Computed values

- GaPt2Sc2 [Immm], Ge atom occupying a Ga lattice site (Ge_Ga), 1/6 substitution: r²SCAN lattice constant a 4.247 Å, lattice constant b 5.485 Å, lattice constant c 7.795 Å, mean distance from the doped site to its 4 nearest neighbours 2.598 Å, change in volume per atom -0.001 %
- BaGa4Ir2Rh [R-3m], Co atom occupying an Ir lattice site (Co_Ir), 1/8 substitution: r²SCAN substitution energy 1.17 eV
- AgAlS2 [P3m1], Sn atom occupying an Al lattice site (Sn_Al), 1/9 substitution: AM05 (remark: doubtful: it includes the strain energy of another functional's geometry) substitution energy 2.36 eV
- O4PbZr(110) surface [I4_1/a], slab thickness = 3.7 Å: HSE06 ionization energy 7.62 eV
- AgLuTe2(11-20) surface [P-3m1], slab thickness = 10.6 Å: HSE06 theoretical smallest direct gap 1.684 eV
- Ba3O9ScSn2 [P-3m1], Ge atom occupying a Sn lattice site (Ge_Sn), 1/6 substitution: SevenNet-0 (machine-learned potential) substitution energy 0.34 eV
- HfIn4Pd5 [P4/mmm]: PBEsol lowest optical phonon at the zone centre (negative if imaginary) 35.76 cm⁻¹
- GdPdTl(10-10) surface [P-62m], slab thickness = 20.0 Å: HISS density of states within about 0.2 eV of the Fermi level 0.474 states/eV per atom, spin polarisation near the Fermi level -9.22 %, largest spin moment on one atom 7.200 μB
- Bi2O2Te [I4/mmm], Ge atom occupying a Te lattice site (Ge_Te), 1/5 substitution: HSE06 theoretical widest gap near the Fermi level 0.425 eV, theoretical gap between filled and empty levels 0.425 eV
- alpha-MoNiO4: mBEEF largest spin moment on one atom 1.655 μB; vs expt.: ordered moment 1.62 μB (for Ni, 1.5 K, neutron powder diffraction)
- Al3CuIr2Ru2(10-10) surface [R-3m], slab thickness = 6.1 Å: LDA density of states within about 0.2 eV of the Fermi level 1.014 states/eV per atom
- SSbSc2 [R3m]: LDA (remark: doubtful: it includes the strain energy of another functional's geometry) formation energy -1.53 eV/atom